compound; space group; case; measured; method; remark; result
Mo2Se3Te; P3m1; neutral Mo-on-Se antisite (site 2 of 3), 24-atom cell; Mo2Se3Te (alloy, P63/mmc): optical gap 1.42 eV (1 layer, photoluminescence peak); rev-vdW-DF2; -; "computed widest gap near the Fermi level 0.350 eV; computed gap between filled and empty levels 0.000 eV"
Cd3 S1 Se1 Te1; Cc; -; -; DFT (PBEsol); -; energy of formation -0.5 eV/atom
Al1 Ga1 Li2 Se4; Pc; -; -; r2SCAN meta-GGA; -; hole mass (harmonic mean over directions) 0.547 m_e
CaRh6As4; P-6m2; P substituting for As (9-fold site), 1 in 12; -; MS0; doubtful: it includes the strain energy of another functional's geometry; substitution energy -0.3 eV